At the DFT-r2SCAN level, rhombohedral Mg2SeTe in R-3m (2 GPa) (remark: without LO-TO splitting) shows a highest Γ-point phonon frequency of 318 cm-1.
At the Hartree-Fock level, La2Mn2O3Te2 in I4/mmm (remark: without LO-TO splitting) shows a highest Γ-point phonon frequency of 474 cm-1.
At the DFT-PBEsol level, monoclinic K4H2ClBr in P2/m (2 GPa) (remark: without LO-TO splitting) shows a highest Γ-point phonon frequency of 691 cm-1.
At the DFT-PBEsol level, tetragonal SiS2 in I-42d ((110) biaxial strain, ε = +0.8%) (remark: without LO-TO splitting) shows a highest Γ-point phonon frequency of 539 cm-1. In experiments on unstrained SiS2 (bulk chain structure of edge-sharing tetrahedra, Ibam), the highest zone-centre phonon is 630 cm⁻¹ (Raman).
At the DFT-HSE06 level, rhombohedral RbAlIn2I6 in R3 (remark: without LO-TO splitting) shows a highest Γ-point phonon frequency of 218 cm-1.
At the MACE-MPA-0 (machine-learned potential) level, HgBe3STe3 in Amm2 (remark: without LO-TO splitting) shows a highest Γ-point phonon frequency of 509 cm-1.
According to PET-MAD-S 1.6 (machine-learned potential), monoclinic GaAl2N2As in Cm (remark: without LO-TO splitting) has a highest Γ-point phonon frequency of 670 cm-1.
At the DFT-HSE06 level, tetragonal Mn2P in P4/nmm (remark: not the ground state; doubtful; without LO-TO splitting) shows a highest Γ-point phonon frequency of 290 cm-1.
At the DFT-PBEsol level, tetragonal PtCuAgZn in P4mm (remark: without LO-TO splitting) shows a highest Γ-point phonon frequency of 221 cm-1.
At the DFT-PBEsol level, hexagonal Mg2CoSn in P63/mmc (uniaxially strained by +2% along [11-20], zero transverse strain) (remark: without LO-TO splitting) shows a highest Γ-point phonon frequency of 282 cm-1.
At the DFT-r2SCAN level, KIrSe2 in R-3m (remark: without LO-TO splitting) shows a highest Γ-point phonon frequency of 216 cm-1.
At the HISS+SOC level, tetragonal VIr in P4/mmm (cell parameters taken from VNi) (remark: without LO-TO splitting) shows a highest Γ-point phonon frequency of 357 cm-1.